Task: estimate the HSE06 hybrid DFT result for AgIn$_{2}$AsTe$_{2}$ (I$\bar{4}$m2, tetragonal).
Answer: calculated electronic band gap 0.5 eV

Task: estimate the HSE06 hybrid DFT result for Ruddlesden–Popper Sr3Ti2O7 (I4/mmm).
Answer: calculated electronic band gap 3.5 eV
In the lab, Sr3Ti2O7 (I4/mmm) shows a band gap of 3.14 eV (powder, UV-visible diffuse reflectance).

Q: What does DD-r2SCANH with spin-orbit coupling give for indium titanate (In$_{2}$TiO$_{5}$) (Pnma, orthorhombic)?
A: The calculated electronic band gap is 4.4 eV.

Q: What does HSE06 hybrid DFT give for ordered Cd$_{0.25}$Zn$_{0.75}$Se (P$\bar{4}$3m, cubic)?
A: The calculated electronic band gap is 2.1 eV.
In the lab, Cd0.25Zn0.75Se (alloy, F-43m) shows a band gap of 2.46 eV (film, 15 K, photoluminescence).

Q: What does HSE06 hybrid DFT give for Sr$_{2}$AlSbO$_{6}$ (I4/m, tetragonal)?
A: The calculated electronic band gap is 4.3 eV.

Q: What does HSE06 hybrid DFT give for KNaGdNbO$_{5}$ (P4/nmm, tetragonal)?
A: The calculated electronic band gap is 4.7 eV.

Q: What does r2SCAN+rVV10 give for Cu$_{2}$ZnSiSeS$_{3}$ (P1, triclinic)?
A: The calculated electronic band gap is 1.8 eV.

Q: What does an optimally tuned hybrid give for lithium metasilicate (Li$_{2}$SiO$_{3}$) (Cmc2$_{1}$, orthorhombic)?
A: The calculated electronic band gap is 9.3 eV.